Simulation summary

## barium manganese arsenide (space group I4/mmm)
DFT (PBE) results
remark: not the ground state
density: 6.434 g/cc
average nearest-neighbour interatomic distance: 2.608 angstrom
lattice constant a: 3.897 angstrom
c lattice constant: 13.49 angstrom
⟨d_NN⟩ (Mn site, 8-fold coordination): 2.586 angstrom
observed: a = 4.169, c = 13.473 Å (tetragonal ThCr2Si2-type, single crystal, 293 K, single-crystal x-ray diffraction)

## ordered Ge₀.₅Si₀.₅O₂ (space group C2/m)
DFT (PBEsol) results
density: 4.771 g/cc
average nearest-neighbour interatomic distance: 1.802 angstrom
lattice constant a: 9.439 angstrom
b: 3.625 angstrom
c lattice constant: 7.230 angstrom
conventional unit cell angle β: 112.0 °

## rock-salt tantalum monocarbide (space group Fm3̄m)
DFT (PBEsol) results
density: 14.65 g/cc
average nearest-neighbour interatomic distance: 2.220 angstrom
lattice constant a: 4.439 angstrom
⟨d_NN⟩ (Ta site, 6-fold coordination): 2.220 angstrom
observed: density 14.7 g/cm³, a = 4.456 Å

## NiAg (space group R-3m)
DFT (PBE) results
density: 9.615 g/cc
average nearest-neighbour interatomic distance: 2.716 angstrom
lattice constant a: 2.744 angstrom
c lattice constant: 13.23 angstrom
⟨d_NN⟩ (Ni site, 12-fold coordination): 2.730 angstrom